Simulation summary

rock-salt zirconium carbide in Fm-3m, no. 225; GGA-PBEsol; lattice parameter a: 4.672 angstrom; ρ: 6.725 g/cm^3; average nearest-neighbor distance: 2.336 angstrom; vs experimental value: a = 4.699 Å (polycrystal, 11.7 wt% C including 0.18 free carbon), density = 6.73 g/cm³ (cubic, 293 K)
ZnGeN2 (zinc germanium nitride) in R-3m, no. 166, biaxially strained by +1% in the (0001) plane; GGA-PBEsol; lattice parameter a: 2.984 angstrom; length of lattice vector c: 14.99 angstrom; ρ: 7.157 g/cm^3; average nearest-neighbor distance: 2.087 angstrom; shortest center-to-vertex distance in the Ge coordination polyhedron: 2.044 angstrom; maximum first-shell bond length around germanium: 2.044 angstrom
hcp magnesium; GGA-PBEsol; lattice parameter a: 3.182 angstrom; length of lattice vector c: 5.139 angstrom; ρ: 1.792 g/cm^3; average nearest-neighbor distance: 3.159 angstrom; shortest center-to-vertex distance in the Mg coordination polyhedron: 3.159 angstrom; maximum first-shell bond length around magnesium: 3.182 angstrom; vs experimental value: a = 3.209, c = 5.211 Å (hcp, powder, 300 K, X-ray diffraction), density = 1.74 g/cm³ (HCP, 298 K)
AlN (aluminum nitride), under 4.5 GPa; GGA-PBEsol; lattice parameter a: 3.094 angstrom; length of lattice vector c: 4.948 angstrom; ρ: 3.318 g/cm^3; average nearest-neighbor distance: 1.879 angstrom; shortest center-to-vertex distance in the Al coordination polyhedron: 1.879 angstrom; maximum first-shell bond length around aluminum: 1.891 angstrom; vs experimental value: AlN (hexagonal, P63mc) at ambient pressure: density = 3.26 g/cm³ (theoretical); AlN (wurtzite, P63mc) at ambient pressure: a = 3.11, c = 4.98 Å (298 K, ultrafine powder, X-ray diffraction)
C (carbon) in Fd-3m, no. 227; GGA-PBEsol; lattice parameter a: 3.554 angstrom; ρ: 3.555 g/cm^3; average nearest-neighbor distance: 1.539 angstrom; shortest center-to-vertex distance in the C coordination polyhedron: 1.539 angstrom; maximum first-shell bond length around carbon: 1.539 angstrom; vs experimental value: a = 3.57 Å (diamond), density = 3.51 g/cm³ (diamond, type IIa)
alpha-lithium aluminum oxide in R-3m, no. 166; GGA-PBEsol; lattice parameter a: 2.803 angstrom; length of lattice vector c: 14.19 angstrom; ρ: 3.401 g/cm^3; average nearest-neighbor distance: 1.962 angstrom; vs experimental value: a = 2.801, c = 14.214 Å (α, NaHF2 type), density = 3.401 g/cm³ (α)
chalcopyrite lithium gallium telluride; GGA-PBEsol; lattice parameter a: 6.319 angstrom; length of lattice vector c: 11.76 angstrom; ρ: 4.693 g/cm^3; average nearest-neighbor distance: 2.649 angstrom; vs experimental value: a = 6.338, c = 11.701 Å (chalcopyrite, 300 K, powder XRD)
LaPb3 in Pm-3m, no. 221, under 4 GPa; GGA-PBEsol; lattice parameter a: 4.780 angstrom; ρ: 11.56 g/cm^3; average nearest-neighbor distance: 3.380 angstrom; shortest center-to-vertex distance in the Pb coordination polyhedron: 3.380 angstrom; maximum first-shell bond length around lead: 3.380 angstrom; relative volume variation: -6.069 %; vs experimental value: LaPb3 (cubic, Pm-3m) at ambient pressure: a = 4.893 Å
InN (indium nitride), under 6 GPa; GGA-PBEsol; lattice parameter a: 3.493 angstrom; length of lattice vector c: 5.635 angstrom; ρ: 7.186 g/cm^3; average nearest-neighbor distance: 2.128 angstrom; shortest center-to-vertex distance in the N coordination polyhedron: 2.128 angstrom; maximum first-shell bond length around nitrogen: 2.137 angstrom; vs experimental value: InN (P63mc) at ambient pressure: a = 3.533, c = 5.693 Å (300 K); InN (wurtzite, P63mc) at ambient pressure: density = 6810 kg/m³ (300 K)
NiCuAl in I4mm, no. 107; GGA-PBEsol; lattice parameter a: 2.918 angstrom; length of lattice vector c: 8.242 angstrom; ρ: 7.061 g/cm^3; average nearest-neighbor distance: 2.454 angstrom
rock-salt RbBr in Fm-3m, at 3 GPa; GGA-PBEsol; lattice parameter a: 6.520 angstrom; ρ: 3.963 g/cm^3; average nearest-neighbor distance: 3.260 angstrom; shortest center-to-vertex distance in the Br coordination polyhedron: 3.260 angstrom; maximum first-shell bond length around bromine: 3.260 angstrom; relative volume variation: -13.67 %; vs experimental value: RbBr (Fm-3m) at ambient pressure: density = 3.4 g/cm³; RbBr (fcc, Fm-3m) at ambient pressure: a = 6.889 Å (298 K)
LaZn in Pm-3m, at 6 GPa; GGA-PBEsol; lattice parameter a: 3.574 angstrom; ρ: 7.428 g/cm^3; average nearest-neighbor distance: 3.096 angstrom; shortest center-to-vertex distance in the La coordination polyhedron: 3.096 angstrom; maximum first-shell bond length around lanthanum: 3.096 angstrom; relative volume variation: -8.951 %; vs experimental value: LaZn (Pm-3m) at ambient pressure: a = 3.76 Å (diffraction)
bcc gold; GGA-PBEsol (remark: doubtful); lattice parameter a: 3.242 angstrom; average nearest-neighbor distance: 2.807 angstrom
2H-tin disulfide, biaxially strained by -0.75% in the (0001) plane; PBE+D3(BJ); lattice parameter a: 3.640 angstrom; average nearest-neighbor distance: 2.575 angstrom; shortest center-to-vertex distance in the Sn coordination polyhedron: 2.575 angstrom; maximum first-shell bond length around tin: 2.575 angstrom; vs experimental value: unstrained SnS2 (hP3, P-3m1): a = 3.64 Å
CsAu3Se2 in P-3m1, no. 164; r²SCAN; lattice parameter a: 6.387 angstrom; length of lattice vector c: 5.353 angstrom; ρ: 7.742 g/cm^3; average nearest-neighbor distance: 2.681 angstrom; vs experimental value: a = 6.281, c = 5.205 Å (diffraction)
AlBN2 in R3m, no. 160, biaxially strained by -1.5% in the (0001) plane; GGA-PBEsol; lattice parameter a: 2.801 angstrom; length of lattice vector c: 28.11 angstrom; ρ: 3.433 g/cm^3; average nearest-neighbor distance: 1.647 angstrom; shortest center-to-vertex distance in the N coordination polyhedron: 1.518 angstrom; maximum first-shell bond length around nitrogen: 1.885 angstrom
Ti3Al (trititanium aluminide) in P6_3/mmc, no. 194; r²SCAN; lattice parameter a: 5.749 angstrom; length of lattice vector c: 4.630 angstrom; ρ: 4.275 g/cm^3; average nearest-neighbor distance: 2.818 angstrom; vs experimental value: a = 5.73 Å (Ni3Sn type), density = 4.2 g/cm³
B2 PdCu in Pm-3m, no. 221; GGA-PBEsol; lattice parameter a: 2.962 angstrom; ρ: 10.86 g/cm^3; average nearest-neighbor distance: 2.565 angstrom; vs experimental value: a = 2.988 Å
B3 aluminum phosphide; GGA-PBEsol; lattice parameter a: 5.468 angstrom; ρ: 2.355 g/cm^3; average nearest-neighbor distance: 2.368 angstrom; average distance d_avg from Al to the 4 nearest atoms: 2.368 angstrom; vs experimental value: a = 5.451 Å (sphalerite, 298 K), density = 2.4 g/cm³ (cubic, 300 K)
InP (indium phosphide), under 1.5 GPa; GGA-PBEsol; lattice parameter a: 5.838 angstrom; ρ: 4.868 g/cm^3; average nearest-neighbor distance: 2.528 angstrom; shortest center-to-vertex distance in the In coordination polyhedron: 2.528 angstrom; maximum first-shell bond length around indium: 2.528 angstrom; relative volume variation: -2.103 %; vs experimental value: InP (F-43m) at ambient pressure: a = 5.87 Å (300 K), density = 4.8 g/cm³ (given as specific gravity)
CaMg2Sb2 in P-3m1, no. 164, biaxially strained by -0.5% in the (0001) plane; GGA-PBEsol; lattice parameter a: 4.620 angstrom; length of lattice vector c: 7.489 angstrom; ρ: 3.986 g/cm^3; average nearest-neighbor distance: 2.911 angstrom; shortest center-to-vertex distance in the Sb coordination polyhedron: 2.833 angstrom; maximum first-shell bond length around antimony: 3.223 angstrom; vs experimental value: unstrained CaMg2Sb2 (Al2CaSi2 type, P-3m1): density = 3.95 g/cm³ (direct density measurement); unstrained CaMg2Sb2 (CaAl2Si2 type, trigonal, P-3m1): a = 4.66, c = 7.58 Å (literature diffraction)
rock-salt barium sulfide, biaxially strained by -1.5% in the (111) plane; GGA-PBEsol; lattice parameter a: 6.309 angstrom; ρ: 4.484 g/cm^3; average nearest-neighbor distance: 3.154 angstrom; shortest center-to-vertex distance in the Ba coordination polyhedron: 3.154 angstrom; maximum first-shell bond length around barium: 3.154 angstrom; relative change in the (111) interplanar spacing: 1.425 %; vs experimental value: unstrained BaS (Fm-3m): density = 4.36 g/cm³; unstrained BaS (rock salt, Fm-3m): a = 6.39 Å
TiP-type ZrAs in P63/mmc, +1.2% biaxial strain in the (0001) plane; GGA-PBEsol; lattice parameter a: 3.826 angstrom; length of lattice vector c: 12.69 angstrom; ρ: 6.859 g/cm^3; average nearest-neighbor distance: 2.688 angstrom; shortest center-to-vertex distance in the Zr coordination polyhedron: 2.655 angstrom; maximum first-shell bond length around zirconium: 2.787 angstrom; vs experimental value: unstrained ZrAs (P63/mmc): a = 3.805 Å (powder X-ray diffraction)
half-Heusler LiAlSi; r²SCAN; lattice parameter a: 5.910 angstrom; ρ: 1.995 g/cm^3; average nearest-neighbor distance: 2.559 angstrom; shortest center-to-vertex distance in the Si coordination polyhedron: 2.559 angstrom; maximum first-shell bond length around silicon: 2.559 angstrom; vs experimental value: a = 5.93 Å (experimental value quoted from Pearson's Handbook)
Ag in Fm-3m, at 6 GPa; GGA-PBEsol; lattice parameter a: 3.995 angstrom; ρ: 11.24 g/cm^3; average nearest-neighbor distance: 2.825 angstrom; shortest center-to-vertex distance in the Ag coordination polyhedron: 2.825 angstrom; maximum first-shell bond length around silver: 2.825 angstrom; relative volume variation: -4.348 %; vs experimental value: Ag (Fm-3m) at ambient pressure: a = 4.08 Å; Ag (cubic, Fm-3m) at ambient pressure: density = 10.49 g/cm³
GaAl2N3 in P3m1, -3% biaxial strain in the (0001) plane; GGA-PBEsol; lattice parameter a: 3.032 angstrom; length of lattice vector c: 7.751 angstrom; ρ: 4.461 g/cm^3; average nearest-neighbor distance: 1.875 angstrom; shortest center-to-vertex distance in the Al coordination polyhedron: 1.866 angstrom; maximum first-shell bond length around aluminum: 1.888 angstrom
C15 LaPt2 in Fd-3m, no. 227; GGA-PBEsol; lattice parameter a: 7.745 angstrom; ρ: 15.13 g/cm^3; average nearest-neighbor distance: 2.896 angstrom; vs experimental value: a = 7.774 Å (diffraction)
InGaN2 in P-4m2, no. 115; GGA-PBEsol; lattice parameter a: 3.339 angstrom; length of lattice vector c: 9.557 angstrom; ρ: 6.627 g/cm^3; average nearest-neighbor distance: 2.033 angstrom
cuprite (copper(I) oxide), under 8 GPa; r²SCAN; lattice parameter a: 4.181 angstrom; ρ: 6.503 g/cm^3; average nearest-neighbor distance: 1.810 angstrom; shortest center-to-vertex distance in the O coordination polyhedron: 1.810 angstrom; maximum first-shell bond length around oxygen: 1.810 angstrom; relative volume variation: -5.278 %; vs experimental value: Cu2O (Pn-3m) at ambient pressure: density = 6 g/cm³ (293 to 298 K); Cu2O (cubic, Pn-3m) at ambient pressure: a = 4.26 Å
cubic Laves phase lanthanum dialuminide in Fd-3m, no. 227; GGA-PBEsol; lattice parameter a: 8.059 angstrom; ρ: 4.896 g/cm^3; average nearest-neighbor distance: 3.013 angstrom; vs experimental value: a = 8.18 Å (C15 (Cu2Mg type), diffraction), density = 4.74 g/cm³ (X-ray density)
Ti2Cd in I4/mmm, no. 139; GGA-PBEsol; lattice parameter a: 2.817 angstrom; length of lattice vector c: 13.32 angstrom; ρ: 6.541 g/cm^3; average nearest-neighbor distance: 2.799 angstrom; shortest center-to-vertex distance in the Ti coordination polyhedron: 2.790 angstrom; maximum first-shell bond length around titanium: 3.083 angstrom; vs experimental value: a = 2.865, c = 13.42 Å (powder, X-ray diffraction)
ScGaAl2N4 in P4mm, -1% uniaxial strain along [001]; GGA-PBEsol; lattice parameter a: 3.010 angstrom; length of lattice vector c: 8.273 angstrom; ρ: 4.978 g/cm^3; average nearest-neighbor distance: 2.001 angstrom; shortest center-to-vertex distance in the Sc coordination polyhedron: 2.129 angstrom; maximum first-shell bond length around scandium: 2.201 angstrom